{"compound": "GeSi2", "space_group": "I41/amd, tetragonal", "system": "neutral Si antisite on the Ge site, 30-atom supercell, Ge-rich conditions", "method": "r2SCAN+rVV10", "remark": "doubtful: it includes the strain energy of another functional's geometry", "formation energy [eV]": 0.0}
{"compound": "Ba3Sr3La2In8", "space_group": "I4/mmm", "method": "SevenNet-0 (machine-learned potential)", "remark": "doubtful: the cell and its end members may not have kept one structure", "energy of mixing from Sr3LaIn4 and Ba3LaIn4 in the P4/mmm structure [meV/atom]": 8.627}
{"compound": "Zr2Ti2NbN5", "space_group": "R3m, rhombohedral", "system": "neutral Nb antisite on the Ti site (site 2 of 2), supercell of 40 atoms", "method": "r2SCAN+SOC", "remark": "doubtful: the cells may differ in a second way, such as a distortion that only some of them made, so their differences needn't come from the stated change", "density of states within about 0.4 eV of the Fermi level [states/eV per atom]": 0.376}
{"compound": "SrCuP", "space_group": "P-6m2, hexagonal", "system": "neutral Cu antisite on the P site, supercell of 24 atoms", "method": "r2SCAN meta-GGA", "density of states within about 0.4 eV of the Fermi level [states/eV per atom]": 0.320}
{"compound": "CaIn6Ga", "space_group": "P4/mmm, tetragonal", "system": "neutral In vacancy (site 1 of 2), 32 atoms per supercell, pure elements as reference", "method": "rev-vdW-DF2", "remark": "doubtful: it includes the strain energy of another functional's geometry", "formation energy [eV]": 0.7}
{"compound": "Cs2TaBr2I4", "space_group": "C2/m", "system": "(110) surface, 19.3 Å film", "method": "vdW-DF2", "remark": "doubtful: it includes the strain energy of another functional's geometry", "surface energy [J/m²]": 0.1}
{"compound": "caesium tetrachloroaluminate", "space_group": "Pnma, orthorhombic", "system": "(100) surface, 17.5-Å-thick slab", "method": "DFT-LDA", "remark": "doubtful: it includes the strain energy of another functional's geometry", "surface energy [J/m²]": 0.2}
{"compound": "ZrCu9Zn2", "space_group": "C2/m, monoclinic", "system": "neutral Zr antisite on the Zn site, supercell of 36 atoms", "method": "HSE06 hybrid DFT", "density of states within about 0.4 eV of the Fermi level [states/eV per atom]": 0.359}
{"compound": "Pb3CdS4", "space_group": "Imm2", "method": "optB88-vdW", "hole mass (harmonic mean over directions) [m_e]": 0.279}
{"compound": "TiNbSi", "space_group": "P31m, trigonal", "system": "W-on-Ti substitution, 1 in every 9 substituted", "method": "HISS", "density of states within about 0.4 eV of the Fermi level [states/eV per atom]": 0.450}
{"compound": "UFe4Al8", "space_group": "C2/m, monoclinic", "measured": "UFe4Al8 (I4/mmm): ordered moment 1.08 μB (single crystal, for Fe, 4.2 K, single-crystal neutron diffraction)", "method": "r2SCAN meta-GGA", "density of states within about 0.4 eV of the Fermi level [states/eV per atom]": 0.608, "spin polarisation near the Fermi level [%]": -12.33, "largest spin moment on one atom [μB]": 1.940}
{"compound": "Au2Ag7PdSn2", "space_group": "Cm, monoclinic", "method": "GGA-PBEsol", "formation energy [eV per atom]": -0.1}
{"compound": "BaGaAlTe4", "space_group": "P4/nbm, tetragonal", "system": "(100) surface, 8.4-Å-thick slab", "method": "HSE12", "ionization potential [eV]": 6.2}
{"compound": "MgZn2O3", "space_group": "Pm, monoclinic", "system": "neutral Mg vacancy (site 2 of 2), supercell of 24 atoms", "measured": "MgZn2O3 (alloy, P63mc): band gap 3.99 eV (film, optical transmission)", "method": "r2SCANh", "calculated widest gap near the Fermi level [eV]": 1.798, "net spin moment of the cell [μB]": 2, "largest spin moment on one atom [μB]": 0.464}
{"compound": "TiNb2Mo5", "space_group": "I4/mmm, tetragonal", "method": "HSE06 hybrid DFT", "density of states within about 0.4 eV of the Fermi level [states/eV per atom]": 0.666}
{"compound": "SrScIn", "system": "(100) film, about 7 Å thick (on the ordered crystal's own axes), with Mg for the outermost In", "method": "TM", "calculated band gap [eV]": 0.0}
{"compound": "Hf4ZrSe10", "space_group": "C2/m, monoclinic", "method": "r2SCAN+D3(BJ)", "mean spacing of the layers [Å]": 6.194}
{"compound": "ScHf3Ir12", "space_group": "P4/mmm, tetragonal", "system": "neutral Ir vacancy (site 1 of 5), supercell of 32 atoms", "method": "HISS", "density of states within about 0.4 eV of the Fermi level [states/eV per atom]": 0.503}
{"compound": "ScNi9In2", "space_group": "R-3m, rhombohedral", "system": "Lu-on-Sc substitution, 1 in every 4 substituted", "method": "GGA-PBEsol", "density of states within about 0.4 eV of the Fermi level [states/eV per atom]": 1.130, "spin polarisation near the Fermi level [%]": -20.33, "net spin moment of the cell [μB]": 8.89, "largest spin moment on one atom [μB]": 0.297}
{"compound": "Hf2TaS2Se4", "space_group": "P3m1", "system": "neutral Ta vacancy, 36-atom cell", "method": "vdW-DF3-opt2", "density of states within about 0.4 eV of the Fermi level [states/eV per atom]": 0.225}
{"compound": "GaAl3As4", "space_group": "Cm, monoclinic", "system": "neutral Al antisite on the As site (site 1 of 8), 32 atoms per supercell, pure elements as reference", "method": "r2SCAN meta-GGA", "remark": "doubtful", "formation energy [eV]": 3.9}
{"compound": "zinc-blende BeSe", "space_group": "F-43m", "system": "Fe substituting for Be, 1 in 27", "method": "GGA-PBEsol", "substitution energy [eV]": 2.3}
{"compound": "RuRhAl12", "space_group": "Amm2, orthorhombic", "system": "neutral Rh vacancy, 56 atoms per supercell, pure elements as reference", "method": "PET-MAD-S 1.6 (machine-learned potential)", "formation energy [eV]": 4.0}
{"compound": "pyrochlore indium digermanate", "system": "P-on-O substitution (2-fold site), 1 in every 28 substituted", "method": "optB88-vdW", "remark": "doubtful", "calculated gap between filled and empty levels [eV]": 0.000}
{"compound": "LaAg2Al2", "space_group": "P4/nmm, tetragonal", "system": "(100) surface, 6.6-Å-thick slab", "method": "GAM", "remark": "doubtful: it includes the strain energy of another functional's geometry", "surface energy [J/m²]": 1.1}
{"compound": "HfRu2Ge", "space_group": "Fm-3m, cubic", "system": "(110) surface, 8.8-Å-thick slab", "method": "GGA-PBEsol", "density of states within about 0.2 eV of the Fermi level [states/eV per atom]": 0.524}
{"compound": "TiWPt2Al4", "space_group": "Pmm2", "system": "Pb substituting for Al (site 2 of 4), 1 in 16", "method": "HSE06 hybrid DFT", "substitution energy [eV]": 2.6}
{"compound": "HfZr3NbN5", "space_group": "Cm, monoclinic", "method": "r2SCAN meta-GGA", "lattice constant a [Å]": 5.567, "lattice constant b [Å]": 3.212, "lattice constant c [Å]": 13.20}
{"compound": "YGaAl6N8", "space_group": "P-42m, tetragonal", "system": "neutral N vacancy (next to 3 Al and 1 Y), supercell of 32 atoms", "method": "DFT-LDA", "remark": "doubtful: the moment doesn't fit the electron count, so bands are partly filled on this k-mesh", "net spin moment of the cell [μB]": 0.810, "largest spin moment on one atom [μB]": 0.157}
{"compound": "gadolinium orthovanadate", "space_group": "I41/amd, tetragonal", "system": "Cl-on-O substitution, 1 in every 24 substituted", "method": "B3LYP", "calculated gap between filled and empty levels [eV]": 2.797, "net spin moment of the cell [μB]": 43, "largest spin moment on one atom [μB]": 6.944}
{"compound": "AsSeCl", "space_group": "P63mc, hexagonal", "system": "2D form, layer count 3", "method": "DFT-LDA", "remark": "doubtful", "work function [eV]": 6.7}
{"compound": "K2AcLaS4", "space_group": "P2/m, monoclinic", "method": "DD-PBE0", "calculated widest gap near the Fermi level [eV]": 4.227, "calculated gap between filled and empty levels [eV]": 4.227}